DFT results

Task: estimate the DFT (PBEsol) result for β-Si3N4 (biaxial ε∥ = -1.2%, (0001) plane).
Answer: E_strain 5.195 meV atom⁻¹ and mean in-plane stress σ∥ (positive = tensile) -6.723 GPa

Q: What does revPBE give for CsH2SbO4 [P21] (biaxial ε∥ = -0.75%, (001) plane)?
A: The effective mass of electrons is 0.74 m_e.

In experiments on GeO2 (rutile, P42/mnm), the band gap is 4.68 eV.
Q: What does hybrid DFT (HSE06) give for ideal β-cristobalite GeO2?
A: The calculated minimum vertical band gap is 4.600 eV.

Task: estimate the DFT (r2SCAN) result for In2GaAlS6 [R3].
Answer: effective mass of electrons 0.12 m_e

Q: What does GW (G₀W₀@PBE) give for CaMg2Sb2 [P-3m1]?
A: The calculated minimum vertical band gap is 2.011 eV.

Q: What does PBEsol+D3(BJ) give for hcp Ag [P63/mmc]?
A: The wavenumber of the lowest-lying optical phonon at the Brillouin zone centre (negative if imaginary) is 79.20 cm-1.

Task: estimate the DFT (PBEsol) result for Cs2NaNiF6 [Fm-3m] (remark: without LO-TO splitting).
Answer: maximum zone-center phonon frequency (no LO-TO splitting) 470 cm-1

Task: estimate the PET-OMat-S (machine-learned potential) result for ZrTiSiGe [Pmm2] (remark: without LO-TO splitting).
Answer: maximum zone-center phonon frequency (no LO-TO splitting) 349 cm-1

Q: What does DFT (PBEsol) give for MoPb2 [P6422] (-0.75% uniaxial deformation along [1-100])?
A: The volume per atom is 21 Å3/atom.

Task: estimate the DFT (PBEsol) result for Lu2GaAlO6 [R3].
Answer: volume per atom 11 Å3/atom

In the lab, unstrained MnZn (Pm-3m) shows a volume of 14.47 Å³/atom (diffraction).
Q: What does DFT (r2SCAN) give for MnZn [Pm-3m] (biaxial ε∥ = -1%, (110) plane) (remark: doubtful)?
A: The volume per atom is 14 Å3/atom.

Task: estimate the DFT (r2SCAN) result for Ir11Ni [P-6m2] (at a pressure of 4 GPa).
Answer: density of states N(E) averaged over approximately EF ± 0.4 eV 1.179 states/eV per atom

Task: estimate the DFT (PBE) result for Li2TaNbO6 [R3] (-0.8% uniaxial deformation along [0001]).
Answer: average transverse strain 0.213 %

Q: What does DFT (r2SCAN) give for a freestanding sheet of Hf4PtS8TeSe?
A: The E_vac − E_VBM is 5.3 eV.

Task: estimate the rev-vdW-DF2 result for ordered Sn0.75Ge0.25Te2 [P2/m].
Answer: avg. NN distance at the Te site (3 neighbors) 3.033 Å

Q: What does DFT (PBEsol) give for HgMn3Te4 [P-3m1]?
A: The calculated energy gap is 0.0 eV.